DFT results

BaAl2TiO6 (P4/mmm, No. 123) was studied in SCAN, where its mean electron mass equals 1.07 m_e.

GaB3N2P2 (P3m1, No. 156) was studied in LDA (remark: doubtful: it includes the strain energy of another functional's geometry), where its energy of formation equals 0.0 eV/atom.

SiIn (I-4m2, No. 119) was studied in PW91, where its volume equals 22 Å³/atom.

Within PBEsol, ScIn3N4 (Cm) (+2.4% biaxial strain in the (001) plane) (remark: doubtful) is found to have a hole mass (harmonic mean over directions) of 0.302 m_e.

Within PBE+D3(BJ), AlB3As4 (P-6m2, No. 187) is found to have a volume of 20 Å³/atom.

BaSrTi2O6 (Fm-3m, No. 225) was studied in r2SCAN+rVV10, where its volume equals 12 Å³/atom.

Within SevenNet-l3i5 (machine-learned potential), SrPbF4 (R-3m) is found to have a volume of 17 Å³/atom.

Within non-SCC DFTB (tight binding), α-cristobalite SiO2 (P41212, No. 92) ([001] axis strained uniaxially by +1%) (remark: without LO-TO splitting) is found to have a top optical phonon of 1183 cm-1. Experimentally, unstrained SiO2 (P41212) has a highest zone-centre phonon of 1196 cm⁻¹ (powder, infrared spectroscopy).